Within r2SCAN, HfTaNbZrO8 (Cmm2) (+3% uniaxial strain along [100]) is found to have an a of 7.062 Å, a unit-cell parameter b of 6.892 Å, a unit cell dimension c of 6.186 Å, a mass per unit volume of 7.408 g/cc, a mean nearest-neighbour (NN) spacing of 2.039 Å and a minimum distance from Ta to its nearest neighbors of 2.009 Å.
SnSi2 (I-4m2) (+1.6% biaxial strain in the (110) plane, other dimensions held) was studied in GFN1-xTB (tight binding), where its E_strain equals 6.336 meV atom⁻¹ and its average in-plane stress (σxx + σyy)/2 (tensile > 0) equals 2.434 GPa.
Within PBE, FeMo4Tb9 (P6_3/mmc) is found to have an E_f of 0.17 eV per atom.
Within PET-MAD-S 1.6 (machine-learned potential), zinc blende boron monophosphide (F-43m) is found to have an average volume per atom of 11.7 Å³/atom. As measured, it has a volume of 11.77 Å³/atom (diffraction).
Within PBEsol, Cr3VC4 (Pmmm) (remark: doubtful: it includes the strain energy of another functional's geometry) is found to have an E_f of -0.03 eV per atom.
Zr2HfN3 (C2/m) (C2/m-ordered, unlike-pair fraction 50%) was studied in PBEsol, where its mass per unit volume equals 9.576 g/cc, its mean nearest-neighbour (NN) spacing equals 2.248 Å, its a equals 16.66 Å, its unit-cell parameter b equals 3.205 Å, its unit cell dimension c equals 5.552 Å and its angle between the a and c axes of the conventional cell equals 109.4 °.
CdLiC12 (P6/mmm) was studied in PBEsol, where its average volume per atom equals 12.1 Å³/atom.
Cu3Sn (P63/mmc) was studied in rSCAN (remark: doubtful: it includes the strain energy of another functional's geometry), where its E_f equals 0.02 eV per atom. In experiments on Cu3Sn (phase not stated), the formation enthalpy is -8 kcal/mol (298 K).